{"compound": "IrBi2 intermetallic", "space_group": "C2/m", "method": "rev-vdW-DF2", "volume [A^3/atom]": 26.8}
{"compound": "platinum sulfide PtS", "space_group": "P4_2/m", "system": "+1% biaxial strain in the (100) plane", "experiment": "unstrained PtS (P42/mmc): volume = 18.36 Å³/atom (diffraction)", "method": "HSE", "volume [A^3/atom]": 17.2}
{"compound": "CdHg2S2Se", "space_group": "Cmc2_1", "method": "HSE", "volume [A^3/atom]": 27.0}
{"compound": "NaAgTlPO4", "space_group": "I-4", "method": "r²SCAN", "volume [A^3/atom]": 14.6}